Computed values

Ga2AlP3 (I-4m2); PET-OMAD-S+D3(BJ) (machine-learned potential); volume: 19.7 Å³ per atom
GaAlO3 (Cm), ε_biax = -2.25% in the (100) plane; DFT-PBEsol; calculated band gap: 3.24 eV [experiment: GaAlO3 (alloy, R-3c): band gap = 6.45 eV (film, XPS energy-loss onset)]